Calculated properties

## In2S2Se in Imm2
r2SCANh results
calculated E_g^dir: 1.304 eV

## TiMn2Si in Fm-3m
BLYP results
net spin moment: 0.49 μB/atom

## Cu3AsSe3S in R3m, at 2 GPa
HSE results
average volume per atom: 20.2 Å^3/atom

## Ca5VO6 in C2/m
HSE results
remark: not the ground state
cell length a: 5.771 angstrom
cell parameter along the b axis: 9.995 angstrom
c lattice constant: 5.762 angstrom
ρ_calc: 3.681 g/cm^3
average distance from each atom to its closest neighbor: 2.308 angstrom
lattice angle β of the conventional cell: 109.5 °

## NaHS in C2
PET-OMAD-S (machine-learned potential) results
average volume per atom: 21.6 Å^3/atom

## MnCuPtAu in Pmmm, in the unit cell of MnIrPtAu
AM05 results
net spin moment: 0.00 μB/atom

## Zn5S4Te in P3m1
r²SCAN results
conduction-band effective mass: 0.19 m₀

## TiPb2O6 in P-31m
GGA-PBEsol results
Debye temperature from elastic constants: 436.8 K

## In2S3 in C2/m
PET-OMAD-S (machine-learned potential) results
incompressibility: 43 GPa
measured: In2S3 (I41/amd): bulk modulus 57 GPa (powder, 300 K, synchrotron X-ray diffraction in a diamond anvil cell)

## Sn3GeSe4 in Pm
r2SCAN+rVV10 results
wavenumber of the lowest-lying optical phonon at the Brillouin zone centre (negative if imaginary): 34.23 cm-1

## WTaNbMo3 in Cmm2
r²SCAN results
average volume per atom: 16.4 Å^3/atom

## LiYAg2P2 in P-3m1
WC results
calculated energy band gap: 0.00 eV